When PbFeO3 in P4mm is calculated with r²SCAN+U, the largest atomic moment is 3.75 μB, the magnetisation is 0.10 T, the size of the spin polarisation at Fermi level is 22 % and the lead of parallel spins over the best other order is -15.1 meV per magnetic atom. In the lab, PbFeO3 (charge-ordered orthorhombic perovskite superstructure, Cmcm) shows an ordered moment of 3.8 μB (for Fe, 2 K, neutron powder diffraction).

We ran r²SCAN+U on the chromium niobium oxide Cr2Nb4O13 in Cm and found that its largest atomic moment is 2.35 μB, its magnetisation is 0.00 T and its lead of parallel spins over the best other order is -2 meV per magnetic atom.

When TiVPd2Ga2 in P63/mmc is calculated with r²SCAN, the largest atomic moment is 2.14 μB, the magnetisation is 0.00 T, the size of the spin polarisation at Fermi level is 0.0 % and the lead of parallel spins over the best other order is -11 meV per magnetic atom.

We ran r²SCAN on the manganese iron nitride MnFe3N4 in P-43m and found that its largest atomic moment is 3.14 μB, its magnetisation is 0.10 T, its size of the spin polarisation at Fermi level is 62 % and its lead of parallel spins over the best other order is -241 meV per magnetic atom.

When the magnesium iron chromium oxide Mg3Fe9Cr4O24 in R3 is calculated with r²SCAN, the largest atomic moment is 3.77 μB, the magnetisation is 0.24 T, the size of the spin polarisation at Fermi level is 97 % and the lead of parallel spins over the best other order is -203 meV per magnetic atom.

When alpha-NaMnO2 is calculated with GGA-PBEsol, the largest atomic moment is 3.01 μB, the magnetisation is 0.00 T and the lead of parallel spins over the best other order is -139 meV per magnetic atom. Experiment gives it an ordered moment of 2.92 μB (for Mn, neutron powder diffraction).

We ran r²SCAN+rVV10 on H2 Ni1 O2 in Cm and found that its largest atomic moment is 1.63 μB, its magnetisation is 0.00 T and its lead of parallel spins over the best other order is -32 meV per magnetic atom. Measurements on H2 Ni1 O2 (beta, brucite type, P-3m1) find an ordered moment of 2 μB (powder, for Ni, neutron diffraction).

We ran r²SCAN on Gd2Pb in P63/mmc and found that its largest atomic moment is 7.76 μB, its magnetisation is 2.13 T, its size of the spin polarisation at Fermi level is 92 % and its lead of parallel spins over the best other order is 94 meV per magnetic atom.

When the manganese iron selenide Mn2FeSe4 in Fd-3m is calculated with r²SCAN, the largest atomic moment is 3.98 μB, the magnetisation is 0.31 T, the size of the spin polarisation at Fermi level is 95 % and the lead of parallel spins over the best other order is -303 meV per magnetic atom.

When Lu2Co15Cu2 intermetallic in R-3m is calculated with r²SCAN, the largest atomic moment is 1.90 μB, the magnetisation is 1.24 T, the size of the spin polarisation at Fermi level is 54 % and the lead of parallel spins over the best other order is 152 meV per magnetic atom.

We ran r²SCAN on La2CrVO6 in P21/c and found that its largest atomic moment is 2.30 μB, its magnetisation is 0.10 T and its lead of parallel spins over the best other order is -64 meV per magnetic atom.

We ran r²SCAN+U on the barium chromium uranium oxide Ba2CrUO6 in Fm-3m and found that its largest atomic moment is 2.44 μB, its magnetisation is 0.00 T and its lead of parallel spins over the best other order is -1 meV per magnetic atom.

When I1 Mn1 Na1 O6 in P312 is calculated with r²SCAN, the largest atomic moment is 2.48 μB, the magnetisation is 0.00 T and the lead of parallel spins over the best other order is -4 meV per magnetic atom.

We ran r²SCAN+U on As1 Cr1 O3 in R-3 and found that its largest atomic moment is 2.38 μB, its magnetisation is 0.00 T and its lead of parallel spins over the best other order is -105.9 meV per magnetic atom.

When MnVO3 in R-3 is calculated with r²SCAN+rVV10, the largest atomic moment is 3.88 μB and the magnetisation is 0.00 T.

When the silver manganese fluoride AgMnF4 in P2_1/c is calculated with r²SCAN (remark: the magnetic order is undecided), the largest atomic moment is 3.26 μB, the magnetisation is 0.60 T and the lead of parallel spins over the best other order is 0.0 meV per magnetic atom.

When Gd3Pd4 intermetallic in R-3 is calculated with r²SCAN (remark: the magnetic order is undecided), the largest atomic moment is 7.05 μB and the size of the spin polarisation at Fermi level is 0.0 %.

We ran r²SCAN+U on the cesium rubidium nickel fluoride Cs4Rb3Ni2F11 in I4mm and found that its largest atomic moment is 1.74 μB and its magnetisation is 0.00 T.

We ran r²SCAN on Lu2Co7Pd5 in I4/mmm (remark: the magnetic order is undecided) and found that its largest atomic moment is 2.11 μB, its magnetisation is 0.79 T, its size of the spin polarisation at Fermi level is 62 % and its lead of parallel spins over the best other order is 0.3 meV per magnetic atom.

When the beryllium chromium fluoride Be2CrF6 in C2/m is calculated with r²SCAN+U, the largest atomic moment is 2.91 μB, the magnetisation is 0.00 T and the lead of parallel spins over the best other order is -513 meV per magnetic atom.

We ran r²SCAN+U on MnF2 in Fm-3m and found that its largest atomic moment is 4.40 μB, its magnetisation is 0.00 T and its lead of parallel spins over the best other order is -6.8 meV per magnetic atom. In experiments on MnF2 (rutile, P42/mnm), the ordered moment is 5 μB (for Mn).

When the lead manganese zirconium oxide PbMn2ZrO6 in Pmc2_1 is calculated with r²SCAN+rVV10, the largest atomic moment is 3.34 μB, the magnetisation is 0.83 T, the size of the spin polarisation at Fermi level is 100 % and the lead of parallel spins over the best other order is 14 meV per magnetic atom.

We ran r²SCAN on the titanium tantalum chromium boride TiTaCrB6 in P-6m2 and found that its largest atomic moment is 2.19 μB, its magnetisation is 0.34 T, its size of the spin polarisation at Fermi level is 2 % and its lead of parallel spins over the best other order is 66 meV per magnetic atom.

When thiospinel MgTi2S4 is calculated with r²SCAN (remark: the magnetic order is undecided), the largest atomic moment is 0.80 μB, the magnetisation is 0.17 T, the size of the spin polarisation at Fermi level is 100 % and the lead of parallel spins over the best other order is 2 meV per magnetic atom.

We ran r²SCAN on cubic SrRhO3 and found that its largest atomic moment is 0.71 μB, its magnetisation is 0.25 T, its size of the spin polarisation at Fermi level is 84 % and its lead of parallel spins over the best other order is 16 meV per magnetic atom.

We ran r²SCAN+U on ε-TiO and found that its largest atomic moment is 0.56 μB, its magnetisation is 0.00 T, its size of the spin polarisation at Fermi level is 0.0 % and its lead of parallel spins over the best other order is -23 meV per magnetic atom.

When MnNiRhSn intermetallic in F-43m is calculated with r²SCAN, the largest atomic moment is 3.96 μB, the magnetisation is 0.99 T, the size of the spin polarisation at Fermi level is 55 % and the lead of parallel spins over the best other order is 38 meV per magnetic atom. Measurements on MnNiRhSn (L2_1 Heusler, Fm-3m) find a saturation moment per atom of 1.01 μB.

We ran r²SCAN on the lanthanum magnesium manganese oxide La2MgMnO6 in P2_1/c and found that its largest atomic moment is 2.47 μB, its magnetisation is 0.00 T and its lead of parallel spins over the best other order is -5 meV per magnetic atom.

When the iron thorium selenide FeTh2Se5 in C2/c is calculated with r²SCAN, the largest atomic moment is 3.40 μB, the magnetisation is 0.00 T and the lead of parallel spins over the best other order is -63 meV per magnetic atom.

When GdCu3 intermetallic in Cmcm is calculated with GGA-PBE, the largest atomic moment is 6.94 μB, the magnetisation is 0.00 T, the size of the spin polarisation at Fermi level is 0.0 % and the lead of parallel spins over the best other order is -4 meV per magnetic atom.

When the cesium cobalt fluoride Cs2CoF6 in Fm-3m is calculated with r²SCAN+U (remark: the magnetic order is undecided), the largest atomic moment is 0.91 μB, the magnetisation is 0.07 T and the lead of parallel spins over the best other order is 0.0 meV per magnetic atom.

We ran r²SCAN+U on the nickel cobalt chloride NiCoCl4 in Imma and found that its largest atomic moment is 2.68 μB, its magnetisation is 0.46 T and its lead of parallel spins over the best other order is 2 meV per magnetic atom.